Rb5Li3O4 (space group P-43m) by r2SCAN+rVV10 (remark: doubtful: it includes the strain energy of another functional's geometry) => mixing energy relative to Li2O and Rb2O in the Fm-3m structure 443.4 meV per atom
Hf2Ti2Al3 (space group P6/mmm) by PBEsol => intrinsic resistivity at 300 K 26.6 μΩ·cm
Sc3C2 (space group R-3m), on the lattice of Sc3N2 by LDA (VWN) => theoretical band-gap energy 0.00 eV
CaCu5 (space group F-43m, cubic) by HSE06 => theoretical band-gap energy 0.00 eV
LiNbIrGa (space group F-43m, cubic) by LDA => volume per atom 13.8 Å³/atom
ordered Si0.5Sn0.5 (space group P6_3mc, hexagonal), ε_biax = -1% in the (0001) plane by DSH => theoretical band-gap energy 0.92 eV
TaFePtPd (space group I-4m2, tetragonal), ε_biax = +1% in the (001) plane by PET-OMat-S (machine-learned potential) (remark: without LO-TO splitting) => highest Γ-point phonon frequency 187 cm-1
Ta2TiSnS8 (space group P-1, triclinic) by r2SCAN+rVV10 (remark: doubtful: it includes the strain energy of another functional's geometry) => E_form -1.12 eV atom⁻¹
ordered FrCs0.5K1.5Br3 (space group C2/m, monoclinic) by r2SCAN => volume per atom 43.0 Å³/atom
Ti3S3Se2Te (space group R3, rhombohedral), +1.2% strain applied along the [0001] axis by HSE06+D3(BJ) => theoretical band-gap energy 0.00 eV
ordered Sr1.5Ca0.5Mg (space group P4/mmm, tetragonal) by HISS+SOC => theoretical band-gap energy 0.00 eV
ordered TaSi1.5Ge0.5C2 (space group I-4m2, tetragonal) by MACE-MPA-0 (machine-learned potential) => C44 29.35 GPa, isotropic Poisson ratio (VRH) 0.371, longitudinal sound velocity vl (polycrystalline) 4.960 km/s, vt (polycrystal) 2.245 km/s, elastic Debye temperature θD 317.0 K
Ti2PtLiIn2 (space group P-6m2) by PBEsol => incompressibility 115 GPa
HfTaF6 (space group Fm-3m, cubic), at the lattice parameters of HfVF6 by SevenNet-l3i5 (machine-learned potential) => lowest q = 0 optical phonon frequency ν_opt (minus sign if imaginary) -69.28 cm-1
LiSrP (space group P-6m2, hexagonal), ε_biax = -1.2% in the (11-20) plane by AM05 => lowest q = 0 optical phonon frequency ν_opt (minus sign if imaginary) 136.5 cm-1
zincblende zinc selenide by LDA => volume per atom 21.4 Å³/atom [experiment: volume = 22.55 Å³/atom (diffraction)]
K2HgSiS4 (space group I-42m, tetragonal) by MS1 => theoretical minimum direct band gap 1.789 eV
HfTiNi3W (space group R3m, rhombohedral) by PET-OMat-S (machine-learned potential) => G_VRH 60.17 GPa, polycrystalline Young's modulus (Hill) 161.2 GPa, highest Γ-point phonon frequency of the simulation cell 325.7 cm-1, mixing energy relative to HfTiNi4 and HfTiW4 in the F-43m structure 114.4 meV per atom, isotropic Poisson ratio (VRH) 0.340, longitudinal sound velocity vl (polycrystalline) 4.697 km/s
Zr5Ru3 (space group P4/mmm, tetragonal) by PBEsol => lowest q = 0 optical phonon frequency ν_opt (minus sign if imaginary) 63.26 cm-1
Ba2Lu2O5 (space group P4/mmm, tetragonal) by r2SCAN+D4 => volume per atom 17.1 Å³/atom
AuCu5Al2 (space group I4/mmm) by r2SCAN+SOC => volume per atom 12.9 Å³/atom
ScNi2P2 (space group P-3m1, trigonal) by r2SCAN => G_VRH 59.08 GPa, polycrystalline Young's modulus (Hill) 155.5 GPa, C11 216.3 GPa, C12 89.89 GPa, C13 112.1 GPa, C33 206.1 GPa
Pd2CoAu (space group P4/mmm, tetragonal) by r2SCAN => net magnetization 0.66 μB per atom
HfGeP (space group P4/nmm, tetragonal) by PET-MAD-S 1.6 (machine-learned potential) => lowest q = 0 optical phonon frequency ν_opt (minus sign if imaginary) 76.21 cm-1
KZn2BO3Cl2 (space group R32), -0.75% biaxial strain in the (0001) plane by r2SCAN => lowest q = 0 optical phonon frequency ν_opt (minus sign if imaginary) 41.04 cm-1
TiTeSe2S2 (space group P-1, triclinic), at the lattice parameters of HfTeSe2S2 by r2SCAN+D3(BJ) (remark: without LO-TO splitting) => highest Γ-point phonon frequency 299 cm-1
YRu2GaSi (space group I4mm, tetragonal) by r2SCAN => ρ0λ along c 112.2 10⁻¹⁶ Ω m²
Sc3N2 (space group P-3m1, trigonal) by r2SCAN+SOC => theoretical band-gap energy 0.00 eV
NiSn (space group Pm-3m, cubic) by HISS => volume per atom 15.5 Å³/atom [experiment: NiSn (P63/mmc): volume = 18.18 Å³/atom (diffraction)]
Li2CuBi (space group F-43m, cubic) by PBEsol => volume per atom 16.7 Å³/atom
Cu2HgSiSe4 (space group I-42m, tetragonal) by rev-vdW-DF2 => volume per atom 23.3 Å³/atom
TiTaAlC (space group P-6m2, hexagonal) by PBEsol => theoretical band-gap energy 0.00 eV